Calculated properties

* t-Te, under 1.5 GPa pressure: r2SCAN+D3(BJ) (remark: without LO-TO splitting) top optical phonon 135 cm⁻¹ [observed: Te (trigonal, P3121) at ambient pressure: highest zone-centre phonon = 140 cm⁻¹ (300 K, Raman scattering)]
* L10 PdPt [P4/mmm], (001) in-plane biaxial strain of +1.5%: EAM (force field) (remark: without LO-TO splitting) top optical phonon 191 cm⁻¹
* HfV3Nb2N6 [P3m1]: MACE-MPA-0 (machine-learned potential) (remark: without LO-TO splitting) top optical phonon 520 cm⁻¹
* hexagonal GaN [P-6m2]: r2SCAN+rVV10 (remark: without LO-TO splitting) top optical phonon 737 cm⁻¹ [observed: GaN (F-43m): highest zone-centre phonon = 552 cm⁻¹]
* GeSi7 [Amm2], at 6 GPa: PET-OMAD-S (machine-learned potential) (remark: without LO-TO splitting) top optical phonon 532 cm⁻¹
* trigonal Co2Mn [P-3m1], under 2.5 GPa pressure: MEAM (force field) (remark: without LO-TO splitting) top optical phonon 245 cm⁻¹
* orthorhombic O4TaY [Pmn2_1]: SevenNet-0 (machine-learned potential) (remark: without LO-TO splitting) top optical phonon 940 cm⁻¹ [observed: O4TaY (M fergusonite (monoclinic)): highest zone-centre phonon = 825 cm⁻¹ (Raman-active modes only, Raman spectroscopy)]
* ThS [Fm-3m]: GGA-PBEsol (remark: without LO-TO splitting) top optical phonon 293 cm⁻¹
* orthorhombic HfO6Sr2Zr [Amm2]: MACE-MPA-0+D3(BJ) (machine-learned potential) (remark: without LO-TO splitting) top optical phonon 804 cm⁻¹
* hexagonal ordered GaTe0.5S0.5 [P-6m2], (0001) in-plane biaxial strain of +1.5%: r2SCAN+rVV10 (remark: without LO-TO splitting) top optical phonon 306 cm⁻¹
* 2H-AgInO2 [P63/mmc]: GGA-PBEsol (remark: without LO-TO splitting) top optical phonon 640 cm⁻¹ [observed: AgInO2 (3-layer polytype, R-3m): highest zone-centre phonon = 614 cm⁻¹ (powder, Raman)]
* tetragonal CsReS4 [I4_1/amd]: MACE-MPA-0+D3(BJ) (machine-learned potential) (remark: without LO-TO splitting) top optical phonon 493 cm⁻¹
* tetragonal ordered In0.5Al0.5N [P4/mmm]: PW91 (remark: without LO-TO splitting) top optical phonon 610 cm⁻¹
* trigonal CoFePt [P3m1]: MACE-MPA-0 (machine-learned potential) (remark: without LO-TO splitting) top optical phonon 229 cm⁻¹
* B1 BaSe: r2SCAN meta-GGA (remark: without LO-TO splitting) top optical phonon 107 cm⁻¹ [observed: highest zone-centre phonon = 100 cm⁻¹ (infrared reflection TO mode)]
* rhombohedral AgCrS2 [R3m], biaxially strained by +2% in the (0001) plane, cell otherwise fixed: GGA-PBEsol (remark: without LO-TO splitting) top optical phonon 362 cm⁻¹
* cubic perovskite O3PbTi: GGA-PBEsol (remark: without LO-TO splitting) top optical phonon 487 cm⁻¹ [observed: O3PbTi (tetragonal, P4mm): highest zone-centre phonon = 794 cm⁻¹ (single crystal, A1(LO3) mode, Raman)]
* trigonal ordered ZnSe0.75Te0.25 [P3m1]: GGA-PBEsol (remark: without LO-TO splitting) top optical phonon 236 cm⁻¹
* zinc-blende HfC [F-43m], +2.4% uniaxial strain along [111], other dimensions held: SevenNet-l3i5+D3(BJ) (machine-learned potential) (remark: without LO-TO splitting) top optical phonon 466 cm⁻¹
* wurtzite InSb [P6_3mc], uniaxially strained by +3.6% along [11-20]: GGA-PBE (remark: without LO-TO splitting) top optical phonon 162 cm⁻¹ [observed: unstrained InSb (zinc blende, F-43m): highest zone-centre phonon = 180 cm⁻¹ (Raman spectroscopy)]
* NiAs-type MnSe [P6_3/mmc], +1% strain along the [1-100] axis, no transverse cell relaxation: GGA-PBE (remark: without LO-TO splitting) top optical phonon 193 cm⁻¹
* monoclinic CoFePd2 [P2/m]: PET-OMat-S (machine-learned potential) (remark: without LO-TO splitting) top optical phonon 255 cm⁻¹
* rhombohedral GeTe, (11-20) in-plane biaxial strain of +1.6%: PET-OMat-S (machine-learned potential) (remark: without LO-TO splitting) top optical phonon 152 cm⁻¹ [observed: unstrained GeTe (rhombohedral ferroelectric, R3m): highest zone-centre phonon = 127 cm⁻¹ (Raman scattering)]
* SbScSe2Te [R3m]: PET-OMAD-S+D3(BJ) (machine-learned potential) (remark: without LO-TO splitting) top optical phonon 264 cm⁻¹